Task: estimate the PET-OMAD-S+D3(BJ) (machine-learned potential) result for ScLiS2 in R-3m (-1% biaxial strain in the (0001) plane).
Answer: V/N 16.2 A^3/atom

Task: estimate the PBE+D4 result for Zn4CdTe5 in I-4m2 (at 4 GPa).
Answer: V/N 27.8 A^3/atom

Q: What does MACE-MPA-0 (machine-learned potential) give for TiWGe in P-62m (-0.5% biaxial strain in the (11-20) plane)?
A: The V/N is 15.7 A^3/atom.

Q: What does DFT (LDA) give for CaPbSe2 in R-3m?
A: The V/N is 26.5 A^3/atom.

Q: What does EAM (force field) give for PdNi3 in P-6m2?
A: The V/N is 12.1 A^3/atom.

Task: estimate the MEAM (force field) result for Co3Fe in Cmmm.
Answer: V/N 11.3 A^3/atom

Q: What does DFT-PBE give for Zn3HgTe4 in P3m1?
A: The V/N is 31.7 A^3/atom.

Q: What does DFT-PBE give for SnMn6GeC2 in P4/mmm (+3% uniaxial strain along [001])?
A: The V/N is 11.6 A^3/atom.

Q: What does MACE-MPA-0 (machine-learned potential) give for Pb2TeS in R-3m (-1% uniaxial strain along [11-20])?
A: The V/N is 31.2 A^3/atom.

Q: What does GFN1-xTB (tight binding) give for hcp ruthenium (+1.5% biaxial strain in the (0001) plane)?
A: The V/N is 14.4 A^3/atom.
Experiment gives unstrained Ru (P63/mmc) a volume of 13.57 Å³/atom (diffraction).

Task: estimate the PET-OMat-S (machine-learned potential) result for Mn3S2Se in I-4m2 (-1.2% biaxial strain in the (001) plane) (remark: not the ground state).
Answer: V/N 23.5 A^3/atom

Task: estimate the DFT-PBEsol result for YLiS2 in R-3m.
Answer: V/N 19.6 A^3/atom